Simulation summary

Compound; Space group; Case; experiment; Theory; Remark; Result
SnSi₂Ge₃; P3m1; +1% [0001] uniaxial strain, lateral dimensions fixed; -; GFN1-xTB (tight binding); -; lowest ω_opt(Γ) (< 0 if imaginary) 39.89 cm-1
MoSSe; P6̄m2; -; -; LDA; -; lowest ω_opt(Γ) (< 0 if imaginary) 32.37 cm-1
PbSi₅Ge₅C; Cm; -; -; GFN1-xTB (tight binding); -; lowest ω_opt(Γ) (< 0 if imaginary) 50.65 cm-1
zinc blende BeSe; F4̄3m; -2.4% [111] uniaxial strain; unstrained BeSe (F-43m): electronic permittivity = 6.1; GGA-PBEsol; -; "lowest ω_opt(Γ) (< 0 if imaginary) 515.8 cm-1; orientationally averaged electronic relative permittivity εr,∞ 6.151; directionally averaged long-wavelength refractive index 2.480; birefringence Δn (ne − no) -0.019"
Sn₂GeCdO₄; -; two-dimensional crystal; -; GGA-PBEsol; -; lowest ω_opt(Γ) (< 0 if imaginary) -163.5 cm-1
Na₂TaNbO₆; R3; -; -; GGA-PBE; -; lowest ω_opt(Γ) (< 0 if imaginary) 64.23 cm-1
AlCu; P6̄m2; +2.4% biaxial strain parallel to (0001); -; EAM (force field); doubtful: it relaxed to a cell whose proportions differ from the given one's by over 8%; lowest ω_opt(Γ) (< 0 if imaginary) 131.3 cm-1
Pt₄GeSi₃; Pm; -; -; SevenNet-l3i5 (machine-learned potential); -; lowest ω_opt(Γ) (< 0 if imaginary) -33.93 cm-1
Y₂InN₃; P3̄m1; at p = 15 GPa; -; GGA-PBEsol; -; "lowest ω_opt(Γ) (< 0 if imaginary) 117.6 cm-1; orientationally averaged electronic relative permittivity εr,∞ 9.045"
NiAl7; I4/mmm; +3.6% biaxial strain in the (001) plane; -; PET-OMAD-S (machine-learned potential); -; lowest ω_opt(Γ) (< 0 if imaginary) 20.02 cm-1
Li₃Al; I4/mmm; -; -; PET-MAD-S 1.6 (machine-learned potential); -; lowest ω_opt(Γ) (< 0 if imaginary) 228.0 cm-1
PbFCl-type CaHBr; -; (001) plane strained biaxially by +2%, remaining dimensions unchanged; -; revPBE+D3(BJ); doubtful: it relaxed to a cell whose proportions differ from the given one's by over 8%; lowest ω_opt(Γ) (< 0 if imaginary) 98.13 cm-1
Ba₂MnS₃; P6̄; -; -; SevenNet-0 (machine-learned potential); doubtful: it relaxed to a cell whose proportions differ from the given one's by over 8%; lowest ω_opt(Γ) (< 0 if imaginary) 56.57 cm-1
hexagonal BN; -; +2.25% shear deformation between [112̄0] and [11̄00]; -; optB88-vdW; -; lowest ω_opt(Γ) (< 0 if imaginary) 57.46 cm-1
Pb₂HfTiO₆; R3m; -; -; SevenNet-0 (machine-learned potential); -; lowest ω_opt(Γ) (< 0 if imaginary) -62.21 cm-1
Al₄P₂AsSb; Pmm2; -; -; GGA-PBEsol; -; lowest ω_opt(Γ) (< 0 if imaginary) 67.72 cm-1